Calculated properties

| crystal | symmetry | method | remark | result | experimental value |
|---|---|---|---|---|---|
| TaNbRu6 | P4/mmm, tetragonal | PET-OMat-S (machine-learned potential) | - | Voigt–Reuss–Hill shear modulus 114.8 GPa; polycrystalline Young's modulus (Hill) 299.1 GPa; C11 351.3 GPa; C12 203.9 GPa; C13 204.3 GPa; C33 351.7 GPa | - |
| MnFeCo2Ni4 | Pmm2, orthorhombic | MACE-MPA-0 (machine-learned potential) | - | Voigt–Reuss–Hill shear modulus 92.11 GPa; polycrystalline Young's modulus (Hill) 236.2 GPa | - |
| ScGaAl2O6 | R3, rhombohedral | MACE-MPA-0 (machine-learned potential) | - | Voigt–Reuss–Hill shear modulus 98.55 GPa; polycrystalline Young's modulus (Hill) 254.0 GPa; C11 364.6 GPa; C12 156.6 GPa; C13 112.6 GPa; C33 319.9 GPa | - |
| Al2SbP | R3m, rhombohedral | GGA-PBEsol | - | Voigt–Reuss–Hill shear modulus 35.26 GPa; polycrystalline Young's modulus (Hill) 89.71 GPa; C11 117.6 GPa; C12 40.57 GPa; C13 35.56 GPa | - |
| Al3PNSb | P3m1, trigonal | PET-OMat-S (machine-learned potential) | - | Voigt–Reuss–Hill shear modulus 25.09 GPa; polycrystalline Young's modulus (Hill) 67.44 GPa; C11 88.14 GPa; C12 49.77 GPa; C13 60.96 GPa; C33 161.9 GPa | - |
| Hg6S5Se | P3m1, trigonal | Stillinger-Weber (force field) | - | Voigt–Reuss–Hill shear modulus 23.18 GPa; polycrystalline Young's modulus (Hill) 62.19 GPa; C11 98.21 GPa; C12 51.53 GPa; C13 46.56 GPa; C33 102.6 GPa | - |
| Sc2GaAlO6 | R3 | GGA-PBEsol | - | Voigt–Reuss–Hill shear modulus 87.49 GPa; polycrystalline Young's modulus (Hill) 227.4 GPa; C11 353.0 GPa; C12 176.1 GPa; C13 109.4 GPa | - |
| B4N3P | Amm2, orthorhombic | PET-OMat-S (machine-learned potential) | - | Voigt–Reuss–Hill shear modulus 225.0 GPa; polycrystalline Young's modulus (Hill) 526.4 GPa; ν_VRH 0.170; hardness (Vickers, empirical estimate) 33.98 GPa; longitudinal acoustic velocity (polycrystalline average) 13.15 km/s; aggregate shear-wave velocity VS 8.295 km/s | - |
| Sr2PbTiO6 | P4mm | SevenNet-0 (machine-learned potential) | doubtful: it relaxed to a cell whose proportions differ from the given one's by over 8% | Voigt–Reuss–Hill shear modulus 33.37 GPa; polycrystalline Young's modulus (Hill) 86.67 GPa; E − E(P4/mmm) -42.86 meV atom⁻¹; ν_VRH 0.298; longitudinal acoustic velocity (polycrystalline average) 4.517 km/s; aggregate shear-wave velocity VS 2.421 km/s | - |
| gold(III) oxide | Fdd2, orthorhombic | PET-OMat-S (machine-learned potential) | - | Voigt–Reuss–Hill shear modulus 38.44 GPa; polycrystalline Young's modulus (Hill) 99.49 GPa; ν_VRH 0.294; longitudinal acoustic velocity (polycrystalline average) 3.525 km/s; aggregate shear-wave velocity VS 1.904 km/s; Debye temperature ΘD from the average sound velocity 263.5 K | - |
| FeCo2Ni | P4/mmm | EAM (force field) | - | Voigt–Reuss–Hill shear modulus 57.16 GPa; polycrystalline Young's modulus (Hill) 153.4 GPa; C11 192.1 GPa; C12 144.9 GPa; C13 146.8 GPa; C33 190.2 GPa | - |
| Ge3Si | P-4m2, tetragonal | GFN1-xTB (tight binding) | - | Voigt–Reuss–Hill shear modulus 36.68 GPa; polycrystalline Young's modulus (Hill) 94.19 GPa; C11 126.8 GPa; C12 38.05 GPa; C13 54.05 GPa; C33 107.6 GPa | - |
| BaCaGe2O6 | P4/mmm, tetragonal | MACE-MPA-0 (machine-learned potential) | - | Voigt–Reuss–Hill shear modulus 104.4 GPa; polycrystalline Young's modulus (Hill) 256.8 GPa; C11 255.7 GPa; C12 122.2 GPa; C13 107.2 GPa; C33 245.5 GPa | - |
| VNbC2 | Imma, orthorhombic | PET-OMat-S (machine-learned potential) | - | Voigt–Reuss–Hill shear modulus 174.9 GPa; polycrystalline Young's modulus (Hill) 435.2 GPa; highest phonon frequency at q = 0 for the cell used in the calculation 786.3 cm⁻¹; energy difference ΔE with respect to the R-3m ordered configuration 15.55 meV atom⁻¹; ν_VRH 0.244; longitudinal acoustic velocity (polycrystalline average) 8.746 km/s | - |
| Sc2Y3In3O12 | R3, rhombohedral | MACE-MPA-0 (machine-learned potential) | - | Voigt–Reuss–Hill shear modulus 62.21 GPa; polycrystalline Young's modulus (Hill) 163.7 GPa; C11 256.9 GPa; C12 131.9 GPa; C13 96.25 GPa; C33 193.6 GPa | - |
| cubic perovskite potassium nickel trifluoride | - | SevenNet-0 (machine-learned potential) | - | Voigt–Reuss–Hill shear modulus 33.16 GPa; polycrystalline Young's modulus (Hill) 85.87 GPa; ν_VRH 0.295; longitudinal acoustic velocity (polycrystalline average) 5.473 km/s; aggregate shear-wave velocity VS 2.952 km/s; Debye temperature ΘD from the average sound velocity 411.9 K | shear modulus = 45.6 GPa (VRH average of elastic constants of Rousseau et al.), Poisson's ratio = 0.273 (cubic perovskite, 298 K, Hill average of measured single-crystal elastic constants, ultrasonic pulse), longitudinal speed of sound = 6.049 km/s (perovskite, 298 K, Hill average of measured single-crystal constants, ultrasonic pulse), transverse speed of sound = 3.382 km/s (perovskite, 298 K, Hill average of measured single-crystal constants, ultrasonic pulse), Debye temperature = 479 K (295 K, from elastic constants, VRH average of room-temperature elastic constants of Rousseau et al.) |